Calculations on a neutral Cd-on-Ba antisite (CdBa) in double perovskite CdBa₂TeO₆ (30-atom cell) with PBEsol (remark: doubtful: the cell's symmetry or starting geometry may have kept it from a lower structure) yield a theoretical widest gap near the Fermi level of 0.897 eV and a theoretical gap between filled and empty levels of 0.897 eV. Measurements on undoped CdBa2TeO6 (I4/m) find a band gap of 3.3 eV (powder, diffuse reflectance). Calculations on N at the O position (NO) (site 2 of 2) in monoclinic CuAsO₄ (space group C2/c) (6.25% N) with HSE06 yield a theoretical widest gap near the Fermi level of 2.375 eV, a theoretical gap between filled and empty levels of 2.375 eV, a net spin moment of the cell of 1 μB and a largest spin moment on one atom of 0.830 μB. Calculations on Ge3N4 (space group P31c) with DD-RSH-CAM yield a theoretical widest gap near the Fermi level of 4.686 eV and a theoretical gap between filled and empty levels of 4.686 eV. With WC, we obtain for Br at the Se position (BrSe) (next to 4 Cd) in trigonal Cd₄Mg₂S₃Se₃ (space group P3m1) (1 in 12) a theoretical widest gap near the Fermi level of 0.727 eV and a theoretical gap between filled and empty levels of 0.000 eV.